When LiLa2FeO6 (R-3) (+1.5% uniaxial strain along [0001], other dimensions held) is calculated with HISS (remark: not the ground state), the hole mass (harmonic mean over directions) is 1.529 m_e and the largest spin moment on one atom is 2.838 μB.

When W₃MoS₈ (Imm2, #44) (at 8 GPa) is calculated with rev-vdW-DF2, the hole mass (harmonic mean over directions) is 0.528 m_e.

We ran AM05 on SrHfPb₂O₆ (F4̄3m, #216) (remark: doubtful) and found that its hole mass (harmonic mean over directions) is 1.486 m_e.

We ran r²SCAN on Pb2SnSeTe2 (Immm) (remark: doubtful) and found that its hole mass (harmonic mean over directions) is 0.084 m_e.

We ran GGA-PBEsol on CsCuSe (Cmcm, #63) (remark: doubtful) and found that its hole mass (harmonic mean over directions) is 0.503 m_e.

We ran MGGAC on CS₂ (Pa3̄, #205) and found that its hole mass (harmonic mean over directions) is 1.671 m_e.

We ran PBEsol+D3 on NaAuTeSe₂ (C2/c, #15) (remark: doubtful: it relaxed to a cell whose proportions differ from the given one's by over 8%) and found that its hole mass (harmonic mean over directions) is 1.105 m_e.

When 2H-WSe₂ (+1.12% [112̄0]/[11̄00] shear strain) is calculated with LDA, the hole mass (harmonic mean over directions) is 0.885 m_e. When WSe2 (1H monolayer, P63/mmc) is measured, the hole mass is 0.42 m_e (monolayer, doped, scanning SET compressibility).

When CaC₂ (I4/mmm, #139) (+3% isotropic strain within the (001) plane) is calculated with GGA-PBEsol, the hole mass (harmonic mean over directions) is 2.138 m_e, the energy relative to the unstrained cell is 10.01 meV/atom and the mean in-plane stress, positive in tension is 3.313 GPa.

When PbSnCd₂Se₄ (R3m, #160) is calculated with r²SCAN (remark: doubtful: the gap is so narrow that the bands may be inverted), the hole mass (harmonic mean over directions) is 0.395 m_e.

We ran r²SCAN on cubic BaZrO₃ ((110) biaxial strain, ε_∥ = -3%, ε_⊥ = 0) and found that its hole mass (harmonic mean over directions) is 1.261 m_e, its energy relative to the unstrained cell is 35.52 meV/atom and its mean in-plane stress, positive in tension is -13.71 GPa.

We ran rev-vdW-DF2 on SnCl₃Br (Pmn2₁, #31) (at 0.5 GPa) and found that its hole mass (harmonic mean over directions) is 1.766 m_e.

We ran LAK on Mg₆TiO₈ (Fm3̄m, #225) (uniaxial [001] strain of +2%, laterally clamped) and found that its hole mass (harmonic mean over directions) is 1.981 m_e.

We ran r²SCAN on Rb₂CdSiTe₄ (I4̄2m, #121) and found that its hole mass (harmonic mean over directions) is 0.636 m_e, its shear modulus (Hill average) is 9.81 GPa, its Young's modulus (Hill average) is 24.96 GPa, its elastic constant C11 is 29.95 GPa and its elastic constant C12 is 11.19 GPa.

When ZrTiGe₂O₈ (I4̄, #82) (-1.2% isotropic strain within the (001) plane) is calculated with r²SCAN (remark: doubtful), the hole mass (harmonic mean over directions) is 1.626 m_e.

When defect chalcopyrite HgGa2Se4 (I-4) (+2% uniaxial strain along [001]) is calculated with LDA, the hole mass (harmonic mean over directions) is 0.219 m_e.

When CsInTe₂ (Ama2, #40) is calculated with r²SCAN, the hole mass (harmonic mean over directions) is 0.682 m_e.

We ran MN15-L on SbGaF6 (R-3) (remark: doubtful) and found that its hole mass (harmonic mean over directions) is 2.003 m_e.

We ran r²SCAN on Cs₂Te₃ (Cmc2₁, #36) (uniaxially strained by -1% along [100]) and found that its hole mass (harmonic mean over directions) is 1.217 m_e, its energy relative to the unstrained cell is 0.277 meV/atom and its uniaxial stress, positive in tension is -0.169 GPa.

When AgS₂TaO₇ (Cmcm, #63) (+1.6% isotropic strain within the (100) plane) is calculated with r2SCAN+D3(BJ) (remark: doubtful), the hole mass (harmonic mean over directions) is 4.088 m_e.

We ran r²SCAN on RbLiZrF6 (P312) (remark: doubtful) and found that its hole mass (harmonic mean over directions) is 5.896 m_e.

We ran rSCAN on NaHgN₃O₆ (R3, #146) (remark: doubtful) and found that its hole mass (harmonic mean over directions) is 2.136 m_e.

We ran optB88-vdW on VNbO₅ (P4/nmm, #129) (uniaxial [100] strain of +1.5%, laterally clamped) and found that its hole mass (harmonic mean over directions) is 2.284 m_e, its energy relative to the unstrained cell is 1.808 meV/atom and its uniaxial stress, positive in tension is 2.908 GPa.

When RhC₆N₆H₃ (P3̄1m, #162) (+1.2% isotropic strain within the (0001) plane) is calculated with GLLB-SC, the hole mass (harmonic mean over directions) is 3.009 m_e.